compound, space group, system, theory, remark, ω_max(Γ) [1/cm], measured
InAlS2, C2/c, -, PET-OMAD-S (machine-learned potential), without LO-TO splitting, 489, -
ordered CdSe0.6Te0.4, "Imm2, No. 44", "+1.6% biaxial strain in the (010) plane, other dimensions held", GGA-PBEsol, without LO-TO splitting, 180, -
fct CoPt, -, "+2.4% uniaxial strain along [110], other dimensions held", BEEF-vdW, without LO-TO splitting, 192, -
SrThF6, R-3, -, HSE, without LO-TO splitting, 560, -
LiSeO3F, "C2/m, No. 12", on the lattice of LiSO3F, SevenNet-l3i5+D3(BJ) (machine-learned potential), without LO-TO splitting, 976, -
Y3SbSe2, "Immm, No. 71", -, GGA-PBEsol, without LO-TO splitting, 225, -
In2GaAlP3Sb, "Cm, No. 8", +1% biaxial strain in the (001) plane, r²SCAN, without LO-TO splitting, 377, -
NiO2F2, P-1, +2.4% uniaxial strain along [010], rVV10, without LO-TO splitting, 1186, -
ordered Al0.5In0.5O, "I4mm, No. 107", -, r2SCAN+D4, without LO-TO splitting, 643, -
MoSi2-type AlAu2, "I4/mmm, No. 139", -, HSE, without LO-TO splitting, 193, -
SrSi2-type barium disilicide, -, -2.4% biaxial strain in the (001) plane, SOGGA, without LO-TO splitting, 403, "BaSi2 (orthorhombic, Pnma): highest zone-centre phonon 486 cm⁻¹ (film, Raman microscopy)"
CsCl-type YZn, -, at 2 GPa, PET-OMAD-S (machine-learned potential), without LO-TO splitting, 157, -